DFT results

DFT-HSE06 run on RbKAgP (No. 11) finished: calculated Eg (direct) = 1.902 eV, hole eff. mass (directional harmonic avg.) = 2.293 m0
HSE06@PBE run on KSnAs (No. 186), in the KSnSb lattice finished: calculated Eg (direct) = 0.660 eV
r2SCAN+rVV10 run on Zn3Al3Si2TaO14 (P321) finished: calculated Eg (direct) = 4.186 eV
DFT-HSE06 run on Ba3Sc2Cu2O5S2 (No. 139), ε_biax = +1% in the (110) plane finished: calculated Eg (direct) = 2.988 eV; vs observed: unstrained Ba3Sc2Cu2O5S2 (I4/mmm): band gap 3.24 eV (powder, diffuse reflectance)
r2SCAN+D3(BJ) run on ε-TeI4, +2.25% [001] uniaxial strain finished: calculated Eg (direct) = 1.858 eV
DFT-HSE06 run on RbBrI6 (No. 166) (remark: doubtful: the step to a band edge, which was taken from another method's bands, may not hold here) finished: calculated Eg (direct) = 1.770 eV
DD-r2SCANH run on K3AsP2 (No. 15), uniaxial ε_[100] = +1.6%, ε⊥ = 0 finished: calculated Eg (direct) = 1.540 eV
HISS run on YCuHf2N4 (No. 63) finished: calculated Eg (direct) = 1.531 eV